First-principles data

With r2SCAN+D4, we obtain for hexagonal rhenium diboride [P6_3/mmc, No. 194] an elastic constant C33 of 1093 GPa, an elastic constant C44 of 283 GPa and an elastic constant C66 of 261 GPa. When it is measured, the C33 is 1023 GPa (hexagonal ReB2 type, 295 K, resonant ultrasound spectroscopy), the C44 is 269 GPa (hexagonal ReB2 type, 295 K, resonant ultrasound spectroscopy) and the C66 is 241 GPa (hexagonal ReB2 type, 295 K, resonant ultrasound spectroscopy).

With SCAN, we obtain for AgSbO3 [Fd-3m] a computed band gap of 0.83 eV. Experimentally, it has a band gap of 2.3 eV (powder, spectroscopic ellipsometry).

With LC-ωPBE, we obtain for Na3MoO4Cl [P4/nmm] (on the r2SCAN structure) a computed least direct gap of 11.53 eV.

Calculations on cubic europium titanium oxide with RPBE yield a lattice constant a of 3.963 Å. In experiments on it, a = 3.905 Å (cubic perovskite, 300 K, synchrotron powder x-ray diffraction).

With DFT (PBE), we obtain for CaC2-type strontium dicarbide a formation energy of 0.02 eV per atom. Experiment gives SrC2 (I4/mmm) a formation enthalpy of -18 kcal/mol (298 K).

Calculations on PdCrO2 [R-3m] with DFT (PBEsol) yield a spin moment of Cr of 2.10 μB. In the lab, PdCrO2 (R-3m) shows an ordered moment of 2.2 μB (delafossite, single crystal, for Cr, 2 K, single-crystal neutron diffraction).

Calculations on Cs3Bi2Br9 [P-3m1] with r2SCAN+D3 yield a lattice constant a of 7.939 Å and a lattice constant c of 9.844 Å. In the lab, it shows a = 7.98, c = 9.87 Å (powder X-ray diffraction).

With DFT-LDA, we obtain for molybdenum(II) iodide (MoI2) [Cmce, No. 64] a spin moment of Mo of 0.00 μB.

With LAK, we obtain for hexagonal indium(III) nitride a bulk modulus of 134 GPa. As measured, it has a bulk modulus of 126 GPa (powder).

Calculations on iridium(IV) sulfide (IrS2) [Pnma, No. 62] with r2SCAN meta-GGA yield a cohesive energy of 4.84 eV per atom. As measured, IrS2 (Pnma) has a cohesive energy of 4.77 eV per atom.

Calculations on LaSbS2Br2 [P2_1/c, No. 14] with rev-vdW-DF2 yield a formation energy of -1.38 eV per atom.

With DFT (PBEsol), we obtain for AlB2-type scandium diboride [P6/mmm, No. 191] an elastic constant C33 of 387 GPa, an elastic constant C44 of 195 GPa and an elastic constant C66 of 233 GPa.